TiCu3Al (#63) was studied in r2SCAN, where its bulk elastic modulus equals 151 GPa.

Sn4AsTe7 (#164) was studied in r²SCAN+rVV10, where its reflectivity at 450 nm equals 58 %, its reflectivity at 550 nm equals 59 %, its reflectivity at 633 nm equals 61 % and its reflectivity at 650 nm equals 60 %.

Within r2SCAN, Ca3Pd4Sb2 (C2/m) is found to have a DOS(E_F) of 0.22 per eV per atom.

MgAg3Sn (#63) was studied in r2SCAN, where its atomic volume equals 18.9 Å3/atom.

Y4AlGe3 (Pmm2) was studied in r2SCAN, where its elastic stiffness constant C44 equals 54.1 GPa, its elastic stiffness constant C55 equals 40.6 GPa and its elastic stiffness constant C66 equals 89.2 GPa.

Within r2SCAN, YCoZn (Amm2) is found to have a ρλ along the worst axis of 27.4 ×10⁻¹⁶ Ω m² and a current spin polarization of -10 %.

Within r2SCAN, Pb2TiO(AsO4)2 (P21/c) is found to have an electron effective mass in a direction tilted 2 degrees from the c axis of 1.3 m_0, an electron effective mass along [010] of 8.8 m_0 and a CB effective mass m_e* at 2° from the a* direction of 12 m_0.

Measurements on LaOs4P12 (Im-3) find a bulk modulus of 190 GPa (powder, high-pressure synchrotron XRD). skutterudite LaOs4P12 was studied in r2SCAN, where its bulk elastic modulus equals 186 GPa.

Ti2V2Pd (#139) was studied in r2SCAN, where its Im ε_inter at ħω = 3 eV equals 18 and its Im ε_inter at ħω = 5 eV equals 10.

Sc2Pd8As (#123) was studied in r2SCAN, where its volume-specific absorption cross-section σ_abs/V of a small sphere in H₂O (400–700 nm) equals 12 μm²/μm³ and its volume-specific absorption cross-section σ_abs/V of a small sphere in H₂O (700–1350 nm) equals 3.2 μm²/μm³.

Within r2SCAN, Mg3NiPd2 (P4/mmm) is found to have a theoretical electronic band gap of 0.00 eV.

Pd14CuTe (#38) was studied in r2SCAN, where its 4d-projected local density of states at the Fermi level per eV per palladium atom equals 1.19, its 3d-projected local density of states at the Fermi level per eV per copper atom equals 0.18, its 5s-projected local density of states at the Fermi level per eV per tellurium atom equals 0.090 and its 5p-projected local density of states at the Fermi level per eV per tellurium atom equals 0.47.